Ca2Al6O11 (Pnnm) / DD-r2SCANH / bandgap difference (lowest direct − fundamental, DD-r2SCANH) 0.00 eV
ThRu2Ge2 (I4/mmm) / DFT (r2SCAN) / mean atomic volume 18 A^3/atom
Zn₂Sb(BO₃)₃ (C2/c, no. 15) / r2SCAN+rVV10 / energy separation to the next conduction band at the CBM 0.92 eV / closest approach in energy of the top valence band to the next lower band around the VBM 0.00 eV / effective hole mass m_h* along the direction of smallest mass 2.59 m₀ / largest principal effective mass of holes 14 m₀ / energy separation between the VBM and the opposite-spin valence band edge 0.00 eV / splitting between the top two valence bands at the VBM 0.14 eV
Mg₂Ni₄Ir₉Cu₅ (R3m, no. 160) / DFT (r2SCAN) / ρ 14.76 g/cm^3 / E_coh per atom 5.24 eV per atom / electronic density of states at the Fermi level N(E_F) 0.911 per eV per atom
Mn₃Co₂As₅ (P6₃/mmc, no. 194), (101̄2) slab / DFT (r2SCAN) / surface energy γ 1.1 J m-2
LiCuCdSiSe₄ (I4̄, no. 82) / HSE06 with spin-orbit coupling / linear spin-splitting coefficient at the conduction band minimum (HSE06) 0.02 eV Å / Rashba character of the spin texture around the conduction band minimum in HSE06 0.00 % / ΔE_valley (VBM, HSE06) 0.000 meV / HSE06+SOC band gap indirectness (E_dir − E_g) 0.00 eV
LiMg₂Al₂VO₈ (Imm2, no. 44) / r2SCAN+U / mean atomic volume 10 A^3/atom
MgP2 (P41212) / DFT (r2SCAN) / ρ 2.08 g/cm^3 / ΔE vs. competing phases 60 meV/atom / E_coh per atom 3.32 eV per atom
In₈Ge₇O₂₄(CO₄) (P1, no. 1), (111̄) slab / DFT (r2SCAN) / surface energy γ 1.0 J m-2
potassium lanthanum sulfide (R3̄m, no. 166) / hybrid DFT (HSE06) / calculated minimum direct band gap 3.79 eV / calculated E_g^SOC 3.44 eV; vs observed: KLaS2 (R-3m): band gap 3.82 eV (doped, band edge in photoluminescence excitation)
ordered BaGe₁.₅Si₀.₅ (R32, no. 155) / r2SCAN+rVV10 / B_0 52 GPa
GaTa4Te8 (R3m), (11-20) surface / DFT (r2SCAN) / E_ad (intact CH₄, r2SCAN) -0.37 eV
Ta4Fe3 (P6/mmm), (0001) surface / DFT (r2SCAN) / surface energy γ 3.0 J m-2
ordered Li₂Hg₀.₅Cd₀.₅SnS₄ (P1, no. 1), (001) slab / band alignment in G0W0 (on r2SCAN's bands) (remark: about 0.5 eV less on a face of like energy) / ionization energy (G0W0) 7.78 eV / G0W0 electron affinity 4.48 eV
Tl₂HfO₃ (P2₁, no. 4), (001) slab / r2SCAN+rVV10 / surface energy γ 0.3 J m-2
Tb₃Ni₄P₄ (Immm, no. 71) / DFT (r2SCAN) / ρ 8.14 g/cm^3 / ΔE vs. competing phases 11 meV/atom / electronic density of states at the Fermi level N(E_F) 0.39 per eV per atom
Hf₂Si₂SbSe (P4/nmm, no. 129) / DFT (r2SCAN) / mean atomic volume 19 A^3/atom
Hf₈Ti₂₄CuC₂₀S₁₆ (P3m1, no. 156) / DFT (r2SCAN) / E_f -1.3 eV per atom
ScTa₂N₂ (R3̄m, no. 166), (011̄8) slab / DFT (r2SCAN) / surface energy γ 2.3 J m-2
MgHf₁₂InGe₄C₆ (P6̄, no. 174) / DFT (r2SCAN) / net magnetization 0.0 μB per atom
FeB (I41/amd), (114) surface / DFT (r2SCAN) / work function Φ 4.7 eV; vs observed: FeB (Pnma): work function 3.6 eV
CsIrGa₄Ge₂ (P4/mmm, no. 123) / r2SCAN+rVV10 / ρ 6.87 g/cm^3 / ΔE vs. competing phases 97 meV/atom / E_coh per atom 3.79 eV per atom / electronic density of states at the Fermi level N(E_F) 0.40 per eV per atom
SrNiO₂ (C2/c, no. 15) / the study of doping limits (r2SCAN, against HSE06's band edges) / p-type doping limit above the VBM -0.40 eV / depth of the n-type pinning level below the bottom of the conduction band 1.03 eV
CaAu2O2 (I41/amd), (101) surface / r2SCAN+rVV10 (remark: perhaps lowered by a distortion) / surface energy γ 0.8 J m-2
CuZn₄S₄F (P2₁3, no. 198) / DFT (r2SCAN) / E_f -1.0 eV per atom
copper(I) perrhenate (Cmcm, no. 63) / r2SCAN+U+rVV10 / ρ 6.50 g/cm^3 / ΔE vs. competing phases 26 meV/atom; vs observed: CuReO4 (phase not stated): density 5.7 g/cm³
Ba9Sc2Hf6O23F2 (I4/mmm) / DFT (r2SCAN) / E_f -3.7 eV per atom
SnIr₂O₆ (Pmma, no. 51) / DFT (r2SCAN) / B_0 260 GPa
barium indium niobate (Fm3̄m, no. 225), (211) slab / DFT (r2SCAN) / surface energy γ 1.3 J m-2
TaNbO₅ (Cm, no. 8) / r2SCAN+rVV10 (remark: no self-trapped carrier was found) / self-trapping energy E_ST for electrons 0.00 eV
Ga₂AlS₄ (P3̄m1, no. 164) / r2SCAN+rVV10 / mean atomic volume 20 A^3/atom
Ga₂OSe₂ (R3̄m, no. 166) / rev-vdW-DF2 / ρ 4.56 g/cm^3 / ΔE vs. competing phases 116 meV/atom